lanthanum copper oxytelluride [P4/nmm, #129] was studied in RPBE, where its formation energy equals -1.81 eV atom⁻¹.
beta-sulfate of potash was studied in r2SCAN0, where its formation energy equals -2.07 eV atom⁻¹. Experiment gives it a formation enthalpy of -1437.8 kJ/mol (arcanite, 298 K).
AgVO2(IO3)2 [Pccn, #56] was studied in PBE+U, where its formation energy equals -1.07 eV atom⁻¹.
Within PET-OMATPES (a learned potential that was trained on r2SCAN), at its own relaxed structure and not DFT's, TaMn2 [P6_3/mmc, #194] is found to have a formation energy of -0.14 eV atom⁻¹. Experimentally, it has a formation enthalpy of -43.51 kJ/mol (C14 Laves, MgZn2-type, high-temperature direct synthesis calorimetry).
Within r2SCAN+D4, sodium molybdate [Fd-3m, #227] is found to have a formation energy of -2.26 eV atom⁻¹. Measurements on Na2MoO4 (Fd-3m) find a formation enthalpy of -364 kcal/mol (298 K).
Within RPBE, rock-salt europium(II) telluride is found to have a formation energy of -1.67 eV atom⁻¹. In experiments on it, the formation enthalpy is -389.9 kJ/mol (rock-salt, 298 K).
gadolinium gallium garnet (Gd3Ga5O12) was studied in r2SCANh, where its formation energy equals -2.79 eV atom⁻¹.
molybdenum tribromide [Pmmn, #59] was studied in PET-OMATPES (a learned potential that was trained on r2SCAN), at its own relaxed structure and not DFT's (remark: in space group P6_3/mcm), where its formation energy equals -0.76 eV atom⁻¹. Measurements on MoBr3 (phase not stated) find a formation enthalpy of -284 kJ/mol (298 K).